Tersoff (force field) gives a (112̄0) slab of trigonal CSi₂ [P3m1] (d_slab = 9.6 Å) a surface energy γ of 1.34 J m⁻². Experimentally, SiC (4H, P63mc) has a band gap of 3.23 eV (300 K). PBE gives trigonal carborundum [P3m1] a calculated largest eigenvalue gap in the neighborhood of the Fermi level of 1.753 eV and a calculated HOMO-LUMO gap of 1.753 eV. r2SCAN gives the (001) surface of ZrSi2 [Cmcm] (3.7 Å film) (remark: doubtful: it includes the strain energy of another functional's geometry) a surface energy γ of 1.61 J m⁻². r²SCAN+D3(BJ) gives an atomically thin sheet of monoclinic WMoS₂Te₂ [Cm] (3 layers thick) a valence band maximum below the vacuum level of 5.07 eV. Experimentally, GaAs (F-43m) has a = 5.653 Å (300 K, bulk). PBE gives zinc-blende GaAs [F-43m] a lattice parameter a of 5.749 Å, an avg. NN distance r_NN of 2.489 Å and a mean separation ⟨d⟩ between arsenic and its 4 closest neighbors of 2.489 Å. As measured, bulk InN (P63mc) has a band gap of 0.7 eV (approximate). PBE gives the (10-10) surface of wurtzite InN [P63mc] (9.2 Å film) a calculated electronic band gap of 0.33 eV. PBEsol predicts that orthorhombic NiPtAl₁₄ [Cmmm] has an E_form of -0.19 eV atom⁻¹. r2SCAN predicts that In4GaAlN6 [Cm] has a calculated electronic band gap of 1.01 eV. PET-OMat-S (machine-learned potential) gives a neutral Na vacancy (site 2 of 2) in hexagonal disodium peroxide [P6̄2m] (36-site supercell, μ_Na at the Na-rich limit) an E_form of 2.14 eV. r²SCAN+D3(BJ)-ATM predicts that Ti4N4Cl3Br [Fmm2] (remark: doubtful) has an orientationally averaged effective hole mass (harmonic average) of 0.355 mₑ. r2SCAN predicts that a sheet of MoSeTe [P63mc] (1 layer) (remark: doubtful: it includes the strain energy of another functional's geometry) has an E_form of -0.47 eV atom⁻¹. PBE gives D024 HfPd₃ [P6₃/mmc] a density of states within about 0.4 eV of the Fermi energy of 0.152 states/eV per atom. LDA predicts that a (112̄0) slab of rhombohedral BePdF₆ [R3̄] (d_slab = 9.6 Å) has a valence band maximum below the vacuum level of 9.50 eV. SevenNet-0 (machine-learned potential) predicts that rhombohedral PdAu [R3̄m] has an E_form of -0.04 eV atom⁻¹. r2SCAN gives hexagonal TiNiCd [P6̄2m] (remark: doubtful: it relaxed to a cell whose proportions differ from the given one's by over 8%) an atomic volume of 15.4 Å³ per atom. HSE06@PBE gives monoclinic CsInSe₃ [P2₁/c] a calculated electronic band gap of 2.31 eV. r2SCAN gives a (111)-oriented film of cadmium difluoride (ca. 10 Å thick, outermost fluorine exchanged for bromine) an EA of 4.85 eV. Experimentally, WS2 (P63/mmc) has a band gap of 1.4 eV (layered van der Waals crystal, 300 K, ionic liquid-gated ambipolar transistor transfer curves). PBE0@PBE predicts that WS2 [P63/mmc] has a calculated electronic band gap of 2.00 eV. revTPSS gives a (112̄0) slab of rhombohedral ordered AlP₀.₅As₀.₅ [R3m] (d_slab = 17.7 Å) (remark: doubtful: it includes the strain energy of another functional's geometry) a surface energy γ of 0.82 J m⁻². PBEsol+D3(BJ) gives neutral Bi on the Sb site (site 1 of 2) in monoclinic Bi₂Sb₂Se₃Te₃ [Cm] (30 atoms per supercell, pure elements as reference) (remark: doubtful: it includes the strain energy of another functional's geometry) an E_form of -0.31 eV. PBEsol predicts that a sheet of HfPtS4 [P2/m] (2 layers) (remark: doubtful: the cells may differ in a second way, such as a distortion that only some of them made, so their differences needn't come from the stated change) has an EA of 5.26 eV. PBE+D3(BJ) predicts that a neutral Mg vacancy in perovskite potassium trifluoromagnesate (supercell size: 40 atoms) has a total magnetic moment per cell of 1.977 Bohr magnetons and a largest on-site spin moment of 0.209 Bohr magnetons. r2SCAN gives a (110) slab of chalcopyrite CGSe [I4̄2d] (d_slab = 7.9 Å) a valence band maximum below the vacuum level of 5.31 eV. PBEsol predicts that trigonal MgCdZn₂S₄ [P3m1] has a B_0 of 67 GPa. HSE06@PBE gives the (010) surface of GeSiO4 [P21/c] (8.7 Å film) an EA of 5.20 eV. TPSS gives Ta substituting for Nb in NbMoC2 [P-3m1] (25% Ta) a density of states within about 0.4 eV of the Fermi energy of 0.611 states/eV per atom. r²SCAN+D3(BJ)-ATM predicts that a (101̄0) slab of hexagonal rhenium diboride (d_slab = 7.6 Å) (remark: doubtful: it includes the strain energy of another functional's geometry) has a surface energy γ of 3.59 J m⁻². r2SCAN gives a Bi-on-Ge substitution (site 1 of 2) in orthorhombic Si₅CGe₄ [Imm2] (doped with 12.5% bismuth) a calculated HOMO-LUMO gap of 0.000 eV. PBEsol predicts that a (100) slab of tetragonal SrPtGe₃ [I4mm] (d_slab = 6.7 Å) has a work function of 3.99 eV. Experimentally, Ga0.75Al0.25N (alloy, P63mc) has a band gap of 3.95 eV (film, 106 nm, 300 K, spectroscopic ellipsometry). PBE gives a (010) slab of monoclinic ordered Ga₀.₇₅Al₀.₂₅N [Cm] (d_slab = 4.7 Å) a calculated direct gap E_g,dir of 1.556 eV. PET-MAD-S 1.6 (machine-learned potential) predicts that monoclinic In₈AlGaAs₁₀ [Pm] has a B_0 of 57 GPa. Experiment gives bulk PbBr2 (Pnma) an optical gap of 3.93 eV (8 K, two-photon excitation spectroscopy). r²SCAN+rVV10 predicts that an atomically thin sheet of rhombohedral plumbous bromide [R3̄m] (3 layers thick) has a calculated direct gap E_g,dir of 3.064 eV.